Q: What does HSE06 give for delafossite CuAlO2 [R-3m, No. 166]?
A: The calculated electronic band gap is 3.49 eV.

Q: What does r2SCAN give for CoPd5Te4 [C2, No. 5]?
A: The mass density is 8.70 g cm⁻³, the cohesive energy is 3.73 eV/atom and the DOS at EF is 0.401 per eV per atom.

Q: What does r2SCAN give for Ca4Ta2O9 [P21/c, No. 14]?
A: The Young's modulus is 196 GPa.

Q: What does r2SCAN give for Ti2Ru2PtTe [I-4m2, No. 119]?
A: The volume per atom is 18.6 Å³/atom.

Task: estimate the r2SCANh result for Mg15InSn15BP32 [P1, No. 1].
Answer: E_f -0.39 eV/atom

Task: estimate the DD-RSH-CAM with spin-orbit coupling result for LuSeCl [Pmmn, No. 59].
Answer: calculated electronic band gap 3.82 eV

Q: What does r2SCAN give for RbPd3GeSi [Ima2]?
A: The Wulff-averaged surface energy is 0.84 J/m², the dominant facet family's share of the equilibrium crystal shape (ECS) area is 31 %, the ECS flatness is 1.02, the elongation of the equilibrium morphology is 1.05, the sphericity of the Wulff shape is 0.95 and the nanoparticle formation energy (size 5 nm) is -0.351 eV/atom.

Q: What does r2SCAN+rVV10 give for TaMo3Se2S6 [Pmm2, No. 25]?
A: The mass density is 5.97 g cm⁻³, the energy above the convex hull of competing phases is 3 meV/atom, the cohesive energy is 5.17 eV/atom and the DOS at EF is 0.21 per eV per atom.

Q: What does r2SCAN give for Co3NiSi8 [P4/mmm, No. 123]?
A: The volume per atom is 12.5 Å³/atom.

Q: What does r2SCAN give for V5Mn4Fe2 [I4/mmm]?
A: The calculated electronic band gap is 0.00 eV.

Q: What does r2SCAN+rVV10 give for BaIn2Al2 [I4/mmm, No. 139]?
A: The mass density is 5.32 g cm⁻³, the cohesive energy is 3.40 eV/atom and the DOS at EF is 0.199 per eV per atom.

Task: estimate the r2SCAN+rVV10 result for the (001) face of Nb2S [P4/nmm, No. 129].
Answer: surface energy per unit area 0.35 J/m²

Q: What does HSE06 give for InTe [P-6m2]?
A: The calculated smallest direct gap is 1.02 eV and the calculated electronic band gap Eg with SOC included is 0.91 eV.
In the lab, InTe (I4/mcm) shows a band gap of 0.22 eV (polycrystal, optical absorption).

Q: What does a fit to the RPA's screening (on r2SCAN's bands) give for Sn3O4F4 [P-4m2, No. 115]?
A: The screening wavenumber is 1.41 Å⁻¹.

Task: estimate the r2SCAN result for chalcopyrite-type AgFeS2.
Answer: modulus of rigidity (G) 16 GPa and Young's modulus 45 GPa

Task: estimate the r2SCAN+rVV10 result for Na9Ti3AlAs8 [P1].
Answer: magnetization M 0.00 μB per atom